{"formula": "Hg2BeMgTe4", "sg": "I-42m", "xc": "DFT-LDA", "mean atomic volume [Å3/atom]": 29.7}
{"formula": "Cu3Ni2", "sg": "C2/m", "xc": "HSE06 hybrid DFT", "mean atomic volume [Å3/atom]": 11.3}
{"formula": "Rb3TeH", "sg": "Pm-3m", "xc": "r2SCAN+rVV10", "mean atomic volume [Å3/atom]": 34.1}
{"formula": "P4SeS", "sg": "P-1", "xc": "HSE06+D3(BJ)", "mean atomic volume [Å3/atom]": 21.0}
{"formula": "ordered Sr2ZnSb0.5As0.5Bi", "sg": "Cm", "xc": "r2SCAN meta-GGA", "mean atomic volume [Å3/atom]": 32.5}
{"formula": "ordered Cs2HgP0.5As0.5", "sg": "P-6m2", "xc": "r2SCAN+SOC", "mean atomic volume [Å3/atom]": 39.4}
{"formula": "Ru2ZrN3", "sg": "P4/mmm", "xc": "PET-OMat-S (machine-learned potential)", "mean atomic volume [Å3/atom]": 10.7}
{"formula": "ordered Sr1.5Ca0.5Li", "sg": "P4/mmm", "xc": "WC", "mean atomic volume [Å3/atom]": 38.7}
{"formula": "NiIr4", "sg": "R-3m", "case": "-1% biaxial strain parallel to (0001)", "xc": "r2SCAN meta-GGA", "mean atomic volume [Å3/atom]": 13.4}
{"formula": "lithium niobite", "sg": "P6_3/mmc", "case": "+2% biaxial strain parallel to (10-10)", "xc": "HSE06 hybrid DFT", "mean atomic volume [Å3/atom]": 9.7, "experiment": "unstrained LiNbO2 (P63/mmc): volume = 9.66 Å³/atom (diffraction)"}
{"formula": "hexagonal molybdenum disilicide", "case": "+1.2% biaxial strain parallel to (10-10)", "xc": "BEEF-vdW", "mean atomic volume [Å3/atom]": 13.7, "experiment": "unstrained MoSi2 (I4/mmm): volume = 13.42 Å³/atom (diffraction)"}
{"formula": "Li2O", "sg": "Pnma", "case": "-1% uniaxial strain along [010]", "xc": "DFT (PBEsol)", "mean atomic volume [Å3/atom]": 7.5, "experiment": "unstrained Li2O (Fm-3m): volume = 8.23 Å³/atom (diffraction)"}
{"formula": "cubic NbBaO3", "xc": "PET-OMAD-S (machine-learned potential)", "mean atomic volume [Å3/atom]": 13.6, "experiment": "volume = 13.18 Å³/atom (diffraction)"}
{"formula": "SnGa2MgN4", "sg": "Pmm2", "xc": "DFT (PBEsol)", "mean atomic volume [Å3/atom]": 12.7}
{"formula": "GaTa6Sb", "sg": "Pm-3", "xc": "LAK", "mean atomic volume [Å3/atom]": 18.6}
{"formula": "ordered VGe0.25Sn0.75", "sg": "Amm2", "xc": "DFT (PBEsol)", "mean atomic volume [Å3/atom]": 19.0}
{"formula": "In2SbSe", "sg": "P4/mmm", "xc": "DFT (PBEsol)", "mean atomic volume [Å3/atom]": 25.9}
{"formula": "LiAu3", "sg": "P4/mmm", "xc": "BEEF-vdW", "mean atomic volume [Å3/atom]": 17.2, "experiment": "LiAu3 (Pm-3m): volume = 15.68 Å³/atom (diffraction)"}
{"formula": "strontium stannate", "sg": "Cmcm", "xc": "PBEsol+D3(BJ)", "mean atomic volume [Å3/atom]": 12.9, "experiment": "SrSnO3 (Pnma): volume = 13.13 Å³/atom (diffraction)"}
{"formula": "Mo2NbHfC4", "sg": "Pmm2", "xc": "HSE06 hybrid DFT", "mean atomic volume [Å3/atom]": 10.8}
{"formula": "B19 MoRh", "sg": "Pmma", "case": "+1.2% uniaxial strain along [010]", "xc": "r2SCAN meta-GGA", "mean atomic volume [Å3/atom]": 14.6}
{"formula": "TiW2S5Te", "sg": "Cm", "xc": "GFN1-xTB (tight binding)", "mean atomic volume [Å3/atom]": 17.3}
{"formula": "Co2RhNi3Mg6", "sg": "Immm", "case": "+2% biaxial strain in the (001) plane", "xc": "vdW-DF-cx", "mean atomic volume [Å3/atom]": 14.2}
{"formula": "AlSCl", "sg": "P3m1", "xc": "rVV10", "mean atomic volume [Å3/atom]": 23.5}
{"formula": "ordered PtS1.5Te0.5", "sg": "P3m1", "case": "+3% biaxial strain parallel to (0001)", "xc": "optB88-vdW", "mean atomic volume [Å3/atom]": 20.6}
{"formula": "CsS", "sg": "P-6m2", "xc": "DFT (PBEsol)", "mean atomic volume [Å3/atom]": 37.2, "experiment": "CsS (Immm): volume = 43.97 Å³/atom (diffraction)"}
{"formula": "WTe2", "sg": "R3m", "case": "-1.5% biaxial strain in the (0001) plane", "xc": "DFT-LDA", "mean atomic volume [Å3/atom]": 23.7}
{"formula": "Hf4V3MoGa4", "sg": "I-42m", "xc": "r2SCAN meta-GGA", "mean atomic volume [Å3/atom]": 16.8}
{"formula": "NiPtY2", "sg": "P4/mmm", "xc": "MS-B86bl", "mean atomic volume [Å3/atom]": 20.3}
{"formula": "LiKCsSb", "sg": "R3m", "xc": "r2SCAN meta-GGA", "remark": "doubtful: two programs disagree under PBEsol", "mean atomic volume [Å3/atom]": 41.8}
{"formula": "AgPt6Mg", "sg": "Fm-3m", "xc": "WC", "mean atomic volume [Å3/atom]": 15.3}
{"formula": "WYMgBaO6", "sg": "Cm", "xc": "HSE06 hybrid DFT", "mean atomic volume [Å3/atom]": 13.2}